First-principles data

formula & space group & method & result & experimental value \\
\hline
ordered KI0.25Cl0.75 & Pm-3m & DFT-PBEsol & E_f -1.85 eV/atom & - \\
WC-type VN & P-6m2 & DFT-PBE & single-crystal elastic constant C13 127.0 GPa; single-crystal elastic constant C33 888.4 GPa; single-crystal elastic constant C44 268.2 GPa; Poisson's ratio from the Hill-averaged bulk and shear moduli 0.192; vL (polycrystal) 10.40 km/s; polycrystalline shear wave velocity 6.420 km/s & VN (Fm-3m): Poisson's ratio = 0.256 (film, VRH average of measured elastic constants) \\